Crystal; Symmetry; Functional; Volume [Å³/atom]; measured
PbHg3Li4; P4/mmm, #123; r²SCAN+rVV10; 19; -
Rb2Sb4S7; P21/c, #14; r²SCAN+rVV10; 28; volume = 28.39 Å³/atom (diffraction)
double perovskite WNiCa2O6; -; r²SCAN+U; 11; volume = 11.50 Å³/atom (diffraction)
Al2Ag2Te3Se; C2, #5; HSEsol; 28; -
Sn3Te2Se; P-3m1; r²SCAN+rVV10; 30; -
Ge8Te7S; R3m; r²SCAN+rVV10; 27; -
TbSbO4; P-1, #2; hybrid DFT (HSE06); 13; -
marcasite ruthenium diphosphide; -; DFT (r2SCAN); 15; volume = 14.42 Å³/atom (diffraction)
Sc3Sb2Se; C2/m, #12; r²SCAN+rVV10; 23; -
perovskite praseodymium gallate; -; DFT (r2SCAN); 12; -
chalcopyrite copper aluminum ditelluride; -; HSEsol; 27; -
Lu2RaO4; Cmcm, #63; PBE0; 16; -
Sc5P2S4; C2/m, #12; DFT (r2SCAN); 20; -
Mo3Zr3P2N; P-62m, #189; DFT (r2SCAN); 15; -
ZnPdBa2; Amm2, #38; r²SCAN+rVV10; 33; -
manganese(II) iodate; P21, #4; r²SCAN+U; 16; -
CaPb2O3; Pnma; HSE06+D3; 18; -
GeSbS; C2/m, #12; rev-vdW-DF2; 27; -
NbWMo; Fmm2; DFT (r2SCAN); 16; -
Sn3Ru4Sc; Im-3m, #229; DFT (r2SCAN); 16; -
Ti5Ge2C3; R-3m, #166; DFT (r2SCAN); 13; -
Ru2Si; Pnma, #62; optB86b-vdW; 13; -
Cd2Hg2MgTe5; Cm, #8; DFT (r2SCAN); 35; -
beta1-trinickel silicide; -; DFT (r2SCAN); 10; -
GaZn3Cu4; P4/mmm, #123; DFT (r2SCAN); 13; -
Ge2AsS2; C2/m, #12; vdW-DF-cx; 22; -
PbBa2TeO6; C2/m, #12; hybrid DFT (HSE06); 16; -
Th4AuSe3; I4/mmm, #139; r²SCAN+rVV10; 27; -
RuEuB4; Pbam, #55; DFT (r2SCAN); 10; -
InSiS3; P-31m, #162; hybrid DFT (HSE06); 25; -
Mg4CsP3; P4/mmm, #123; DFT (r2SCAN); 25; -
Ti4HfSe10; C2/m, #12; r²SCAN+D4; 23; -